First-principles data

According to HSE06, Sr2Si3Al (P-6m2) (on the lattice of Sr2Ga3Al) has a calculated band-gap energy of 0.00 eV.

According to r2SCAN, Ag7Cu (Fmmm) has a cell volume per atom of 16.6 Å³ per atom.

According to optPBE-vdW, ZnBiI (Cmcm) has a formation energy of -0.39 eV per atom.

According to PBEsol, Cs2PbClBr5 (I4mm) has an elastic constant C33 of 16.47 GPa, an elastic constant C44 of 7.30 GPa, a Poisson's ratio (Hill) of 0.279, a longitudinal acoustic velocity (polycrystalline average) of 1.990 km s⁻¹, a polycrystalline transverse sound velocity of 1.102 km s⁻¹ and a θ_D from elastic constants of 111.6 K.

According to PBEsol, V2WMo (Fm-3m) (on the lattice of Ta2WMo) has a lowest zone-centre optic mode frequency (negative when imaginary) of 138.2 cm⁻¹.

According to HSE06, ordered Mg0.4Cd0.2Zn0.4O (I-4m2) has a lowest zone-centre optic mode frequency (negative when imaginary) of 72.14 cm⁻¹.

According to PBEsol, InNiSb (F-43m) has a bulk modulus K of 96 GPa.

At the r²SCAN+SOC level, VWP2 (P-3m1) shows a density of states within about 0.4 eV of the Fermi energy of 0.425 states/eV per atom.

At the r2SCAN level, ordered InP0.2As0.8 (I-4m2) (+2.4% (001) biaxial strain) shows a lowest zone-centre optic mode frequency (negative when imaginary) of 46.48 cm⁻¹.

According to HSE06, WGa2 (R-3m) has a calculated band-gap energy of 0.00 eV.

According to PBEsol, HfNb3Ti2N6 (P3m1) has a lowest zone-centre optic mode frequency (negative when imaginary) of 73.80 cm⁻¹, an ab-plane electron-phonon resistivity at 300 K of 56.62 μΩ·cm, a phonon resistivity ρ_ph parallel to c at T = 300 K of 74.76 μΩ·cm, an e-ph coupling constant of 0.451 and a conduction-electron mean free path at 300 K of 4.206 nm.

According to PBEsol, ordered CsNa0.75Li0.25Se (I-42m) has an average electron effective mass of 0.24 m0.

At the PET-OMat-S (machine-learned potential) level, CoGaS (Pmn21) (on the lattice of IrGaS) (remark: without LO-TO splitting) shows a top zone-centre optical mode of 339 cm⁻¹.

According to HSE06, Ta2RuAl3 (R-3m) (same cell size and shape as Hf2RuAl3) has a density of states within about 0.2 eV of the Fermi energy of 0.556 states/eV per atom.

According to rVV10, AlSnTe3 (P-31m) (-2% (0001) biaxial strain) has a cell volume per atom of 32.3 Å³ per atom.

According to PBEsol on HSE06 bands with spin–orbit coupling, AlBN2 (Cm) (-0.5% (100) biaxial strain) has an electron mobility averaged over all directions at 300 K of 137.8 cm2/V·s, an average electron mobility in the strained plane at 300 K of 143.8 cm2/V·s and an electron mobility perpendicular to the strained plane at 300 K of 125.7 cm2/V·s.

At the r2SCAN level, Mn2InGa (P4/mmm) (remark: doubtful) shows a lowest zone-centre optic mode frequency (negative when imaginary) of 89.14 cm⁻¹.

At the HSE06 level, CoPdAg2In (P3m1) (remark: without LO-TO splitting) shows a top zone-centre optical mode of 212 cm⁻¹.

According to rVV10, ThOHBr (R-3m) (same cell size and shape as ThOHCl) (remark: without LO-TO splitting) has a top zone-centre optical mode of 1283 cm⁻¹.

According to r2SCAN, ZnSiPSb (I2_12_12_1) has a formation energy of -0.13 eV per atom.

At the PBEsol level, Ba2TlNbO6 (Fm-3m) shows a bulk modulus K of 141 GPa.

At the PBEsol level, La2GaGe (Fm-3m) shows a cell volume per atom of 25.4 Å³ per atom.

According to r2SCAN, Y6InSnC2 (Fm-3m) has a lowest zone-centre optic mode frequency (negative when imaginary) of 60.24 cm⁻¹.

According to SCAN+rVV10, ordered Cs1.5K0.5S (P-4m2) has a hole effective mass (harmonic mean over directions) of 2.077 m0.

According to AM05, Al2BiSbTe4 (P2/m) has a cell volume per atom of 27.1 Å³ per atom.

According to r2SCAN, Ca2NiPtGa (Imm2) has a cell parameter a of 4.129 Å, a cell length b of 8.922 Å, a c-axis lattice parameter of 5.463 Å, a D_calc of 6.662 g/cc, an average nearest-neighbor distance ⟨d_NN⟩ of 2.680 Å and a smallest first-neighbour distance of calcium of 2.998 Å.

At the PET-OMat-S (machine-learned potential) level, ordered Mg0.5Zn0.5O (P3m1) (+1% (0001) biaxial strain) shows a cell volume per atom of 12.4 Å³ per atom.

At the r2SCAN level, Zn2AlBiO6 (R3) (-3% (11-20) biaxial strain) shows a total (electronic + ionic) dielectric constant of 14.3.

At the HSE12s level, In (R-3m) shows a cell volume per atom of 33.0 Å³ per atom. In experiments on In (I4/mmm), the volume is 26.14 Å³/atom (diffraction).

At the HSE06 level, Hf2Nb3N4 (P-3m1) (remark: doubtful: it includes the strain energy of another functional's geometry) shows a formation energy of -1.33 eV per atom.

At the AM05 level, InAl2P3 (Imm2) (at 2 gigapascals) shows a calculated band-gap energy of 1.44 eV.

At the PBEsol level, ordered CdS0.25Se0.25Te0.5 (Pmm2) shows a cell volume per atom of 24.0 Å³ per atom.